Calculated properties

| Compound | Symmetry | Functional | Formation energy per atom [eV per atom] | measured |
|---|---|---|---|---|
| chromous orthosilicate | No. 70 | HSEsol | -2.41 | - |
| calcium pyrotantalate | No. 5 | B3LYP | -3.35 | - |
| lithium azide | No. 12 | r²SCAN+D3 | -0.20 | formation enthalpy = 10.8 kJ/mol (298 K) |
| Mn₃Sn | No. 194 | PBE+D3 | 0.06 | - |
| half-Heusler HfCoSb | F-43m | optB88-vdW | -0.69 | - |
| CsCdAuS₂ | No. 67 | r²SCAN-L | -0.87 | - |
| orthorhombic germanium disulphide | No. 43 | PET-MAD (a learned potential that was trained on r²SCAN), at its own relaxed structure and not DFT's | -0.40 | GeS2 (P21/c): formation enthalpy = -125 kJ/mol, or -0.431 eV per atom (at 298 K, by fluorine bomb calorimetry) |
| La4Ni3O10 | Cmce | LDA | -2.71 | - |